Computed values

r²SCAN gives AlCsS2 in C2/c, #15 (-2.25% strain applied along the [010] axis) a volume of 30.9 Å^3/atom.
PET-OMat-S (machine-learned potential) predicts that AgAl4CoRh2 in R-3m, #166 has a volume of 13.8 Å^3/atom.
r²SCAN predicts that Al5CdFe in Ama2, #40 has a volume of 15.6 Å^3/atom.
r²SCAN+SOC predicts that CdMgTe2 in P-3m1, #164 has a volume of 27.4 Å^3/atom.
SevenNet-l3i5 (machine-learned potential) gives Hg4S3Se in P3m1, #156 a volume of 28.0 Å^3/atom.
GGA-PBEsol predicts that AgAuCdO2 in C2/c, #15 has a volume of 17.4 Å^3/atom.
MACE-MPA-0 (machine-learned potential) gives rutile F2Ni in P42/mnm, #136 (remark: not the ground state) a volume of 11.3 Å^3/atom. In experiments on F2Ni (P42/mnm), the volume is 11.11 Å³/atom (diffraction).
MACE-MPA-0 (machine-learned potential) predicts that MnNi6 in R-3m, #166 has a volume of 11.0 Å^3/atom.
r²SCAN predicts that Ba3O7Sc2 in I4/mmm, #139 has a volume of 15.8 Å^3/atom.
GAM predicts that Co2In3 in P-3m1, #164 has a volume of 18.8 Å^3/atom.
GGA-PBEsol predicts that C5GeSi10 in P3m1, #156 (under 16 GPa) has a volume of 11.5 Å^3/atom.
HSE06+D3(BJ) predicts that C4H6N4O3Te2 in P-1, #2 has a volume of 12.2 Å^3/atom.